Compound; Symmetry; Case; measured; Functional; Calculated lowest direct bandgap [eV]
MgSn2ZnO4; P4/nmm; at 1 GPa; -; HSEsol; 2.118
WMoSe2Te2; P-6m2; biaxial ε∥ = +1%, (0001) plane; -; rev-vdW-DF2; 0.685
InGa2AlAs4; Pm; -; -; PBE; 0.551
2H-CuGaO2; P63/mmc; +1.6% biaxial strain in the (0001) plane, other dimensions held; CuGaO2 (Pna21): optical gap 1.47 eV (at an unstated temperature, by diffuse reflectance, on a powder); PBE; 1.301
ordered PbSe0.5Te0.5; R-3m; at 2 GPa; PbSe0.5Te0.5 (alloy, Fm-3m) at ambient pressure: band gap 0.3 eV (300 K, optical gap); PBE0@PBE; 1.199
Ga2AlN3; P63mc; -; Ga2AlN3 (alloy, P63mc): band gap 4.09 eV (film, photoluminescence peak); PBEsol+D3(BJ); 2.600
Be2ScN2Cl; P-6m2; -; -; PBEsol; 1.050
Mg3In2GeO8; Cm; constrained to the Cd3In2GeO8 lattice; -; HSE06@PBE; 2.742
CdZnS2; P3m1; +2.4% biaxial strain in the (0001) plane, other dimensions held; -; HSE06; 2.352
Ca2ZrTiO6; R3m; -; -; PBEsol; 2.866
Mo2Se3Te; P3m1; -0.75% biaxial strain in the (0001) plane; Mo2Se3Te (alloy, P63/mmc): optical gap 1.42 eV (1 layer, photoluminescence peak); HSE06@PBE; 1.768
Sb4SeTe5; -; sheet; -; PBE0@PBE; 1.809
In5AlP6; Cm; -; -; r2SCAN; 1.390
Se (selenium); P3121; -; smallest direct gap 1.95 eV (at an unstated temperature); HSE06@PBE; 1.087
Na3H6TaO7; R3; biaxial ε∥ = +0.8%, (0001) plane; -; PBE; 4.634
Cs2Ge2Br3I3; Pmmm; at 0.5 GPa; -; HSE06@PBE; 1.022
KMgBi; P4/nmm; -; band gap 0.02 eV (single crystal, 5.2 K, scanning tunnelling spectroscopy); GW (G₀W₀@PBE); 0.853
KLi3GeO4; P-1; biaxial ε∥ = -0.5%, (001) plane; -; PBE0@PBE; 6.230
alpha-CsCl; Pm-3m; -; band gap 8.3 eV (CsCl type, mostly low-temperature values); r2SCAN+rVV10; 5.808
Pb2HfZrO6; Fm-3m; -; -; LDA; 2.313
LuNaSSe; I41md; -; -; HSE06@PBE; 2.914
TiNiSi; F-43m; -; -; HSEsol; 1.764
ZrTiS3Se; P3m1; -; -; r2SCAN+D3(BJ); 0.250
ordered Hf0.25Zr0.75Se2; I-42m; -; -; PBE; 0.739